Calculated properties

Formula, Symmetry, Theory, V/N [Å3/atom], expt.
CuPt2, P63/mmc, GGA-PBEsol, 14.0, -
Bi2S2Se, Immm, MACE-MPA-0+D3(BJ) (machine-learned potential), 29.2, -
InVO4 (indium orthovanadate), I41/a, MACE-MPA-0 (machine-learned potential), 11.5, InVO4 (Cmcm): volume 13.53 Å³/atom (diffraction)
Br3CsZn, C2/m, GGA-PBEsol, 35.0, -